Task: estimate the rMS-RPBEl result for the (100) surface of CdZn2STe2 (space group I-4m2) (4.2 Å film).
Answer: ionisation energy 5.0 eV

Q: What does SCAN+rVV10 give for a (1 0 0) slab of Pb$_{2}$SnSe$_{3}$ (space group Cmmm, #65) (film thickness 9.1 Å)?
A: The ionisation energy is 4.3 eV.

Q: What does HSE06 give for a (1 1 0) slab of Rb$_{2}$LiAlH$_{6}$ (space group Fm$\bar{3}$m, #225) (film thickness 5.6 Å)?
A: The ionisation energy is 4.6 eV.

Task: estimate the r2SCAN+SOC result for a (1 0 0) slab of CsAlH$_{2}$ (space group Cmcm, #63) (film thickness 8.9 Å).
Answer: ionisation energy 2.2 eV

Task: estimate the rSCAN result for a (1 0 1) slab of Cs$_{2}$TeCl$_{4}$Br$_{2}$ (space group I4/mmm, #139) (film thickness 12.2 Å).
Answer: ionisation energy 6.2 eV

Q: What does HISS give for a (1 1 0) slab of InGaAlP$_{3}$ (space group Cmc2$_{1}$, #36) (film thickness 3.9 Å)?
A: The ionisation energy is 6.5 eV.

Q: What does v2-sregTM give for a (1 1 0) slab of CdTe (space group Pnma, #62) (film thickness 7.9 Å)?
A: The ionisation energy is 5.4 eV.
Experimentally, CdTe (F-43m) has an ionisation energy of 5.78 eV ((110) face).

Task: estimate the r2SCAN result for a (0 1 0) slab of GaAl$_{2}$B$_{2}$N$_{5}$ (space group Imm2, #44) (film thickness 7.1 Å).
Answer: ionisation energy 4.2 eV